DFT results

r2SCAN+U run on alluaudite-like NaCo₃(HAsO₄)₂(AsO₄) finished: unsigned quadrupole coupling constant (QCC) of H = 0.072 MHz, highest NQR transition frequency for H = 0.063 MHz
r2SCAN run on K2(N3)I (P4/mbm) finished: N–N nearest-neighbor distance = 1.18 Å, shortest K–N distance = 2.97 Å, shortest K–I distance = 3.67 Å
r2SCAN run on LaMnPt2 (R-3m) finished: atomic volume = 21.2 Å3/atom
r2SCAN run on Ca3Mg12Rh4 (P63/mmc) finished: enthalpy of formation = -0.32 eV atom⁻¹
r2SCAN+rVV10 run on MgSnBr₄ (P2/m) finished: theoretical minimum direct band gap with spin-orbit coupling = 3.23 eV
r2SCAN + SOC run on Ca2CuO2I (R-3m) finished: valence-band spin splitting Δv = 0.00 meV, valence-band linear Rashba/Dresselhaus spin-splitting coefficient = 0.00 eV Å, energy separation of the spin-split conduction bands = 0.00 meV, CB spin-splitting coefficient α = 0.00 eV Å
r2SCAN run on ordered YPt₂Ga₀.₅Al₀.₅ (P3̄m1) finished: zz component of the Al electric-field-gradient tensor in its principal axis system = 2.95 ×10²¹ V/m², Al quadrupolar asymmetry parameter ηQ = 0.00, unsigned quadrupole coupling constant (QCC) of Al = 10.5 MHz, highest NQR transition frequency for Al = 3.14 MHz
r2SCAN run on SrAu₃Zn₂ (P6/mmm) finished: density of states at the Fermi energy including spin-orbit interaction = 0.40 per eV per atom
r2SCAN run on LaPtSi₃ (I4mm) finished: n(La 5d) per atom summed over filled states = 2.2, EF-referenced center of mass of the occupied La 5d partial DOS = -3.65 eV, n(La 4f) per atom summed over filled states = 0.3, EF-referenced center of mass of the occupied La 4f partial DOS = -1.99 eV, n(Pt 5d) per atom summed over filled states = 8.9, EF-referenced center of mass of the occupied Pt 5d partial DOS = -4.85 eV
r2SCAN run on Ti₆RhPd (Cmmm) finished: shortest Ti–Rh distance = 2.68 Å, Ti–Ti nearest-neighbor distance = 2.73 Å, shortest Ti–Pd distance = 2.77 Å
r2SCAN shifted to the HSE06 gap run on yttrium orthoaluminate (Pmc2₁) finished: refractive index extrapolated to infinite wavelength = 1.87, high-frequency dielectric constant ε∞ = 3.50, n(589 nm) = 1.90, optical anisotropy Δn in the long-wavelength limit = 0.022, optical birefringence at 589 nm = 0.023, Abbe no. = 55; vs observed: YAlO3 (Pnma): size of the birefringence = 0.017 (single crystal, at 589 nm); YAlO3 (orthorhombic distorted perovskite (Pbnm), Pnma): electronic permittivity = 3.677 (single crystal, along a, 300 K, spectroscopic ellipsometry); YAlO3 (perovskite): refractive index = 1.94 (emission peak 347 nm)
r2SCAN+rVV10 shifted to the HSE06 gap run on RbZnPuTe₃ (Cmcm) finished: refractive index extrapolated to infinite wavelength = 2.49, high-frequency dielectric constant ε∞ = 6.22, n(589 nm) = 2.95, optical anisotropy Δn in the long-wavelength limit = 0.209, optical birefringence at 589 nm = 0.755, photon energy at which the direct absorption coefficient reaches 1 μm⁻¹ = 2.01 eV
r2SCAN run on LaIrGe (P6₃/mmc) finished: Re(ε) at 633 nm = -0.60, ε2 at 633 nm = 14
r2SCAN run on HfMnCo (Imma) finished: absolute value of the spin moment μS at the Hf site (SOC included) = 0.48 Bohr magnetons, absolute value of the spin moment μS at the Mn site (SOC included) = 2.96 Bohr magnetons, absolute value of the spin moment μS at the Co site (SOC included) = 1.56 Bohr magnetons, total spin moment (SOC included) = 3.55 μB per formula unit
r2SCAN run on Zr₂Ni₆Ge (P3̄m1) (remark: metallic, and in good metals electrons carry most of the heat) finished: B/G = 4.78, longitudinal wave velocity = 5.31 km/s, transverse speed of sound = 2.15 km/s, average sound speed v_avg = 2.43 km/s, TD = 306 K, minimum lattice thermal conductivity = 0.95 W/(m·K)
r2SCAN run on colusite Cu₁₃Ge₃WS₁₆ finished: shear modulus μ = 35.2 GPa, modulus of elasticity = 92.1 GPa, Poisson's ratio σ = 0.31, D_calc = 4.91 g/cc, hydrostatic bulk modulus = 79.6 GPa, universal anisotropy index A^U = 0.61
r2SCAN run on MgIrF6 (R-3) finished: elastic constant C15 = 2.8 GPa
r2SCAN+rVV10 shifted to the HSE06 gap run on TlAlTe₂ (C2/m) finished: n(589 nm) at 9° from the a axis = 3.59, refractive index along the b axis at 589 nm = 3.60, refractive index n for 589 nm light polarised almost normal to the a–b plane = 3.76
r2SCAN run on Y₅ScCu₄ (P4/mmm) finished: density of states at the Fermi energy = 0.64 per eV per atom
r2SCAN+rVV10 run on CsAgMgS₂ (Cmme) finished: elastic constant C44 = 13.0 GPa, elastic constant C55 = 11.0 GPa, elastic constant C66 = 10.2 GPa
r2SCAN run on PtCuAuZn (Pmmm) finished: shortest Cu–Au distance = 2.67 Å, shortest Pt–Zn distance = 2.67 Å
r2SCAN run on Sr₂Ca(BO₃)₂ (R3̄m) finished: D_calc = 3.91 g/cc
r2SCAN run on double perovskite Sr₂CeIrO₆ finished: dip position in the reflection spectrum = 540 nm, reflectivity at the dip wavelength = 13 %
r2SCAN run on BaIrIn (C2/m) finished: dip position in the reflection spectrum = 520 nm, reflectivity at the dip wavelength = 38 %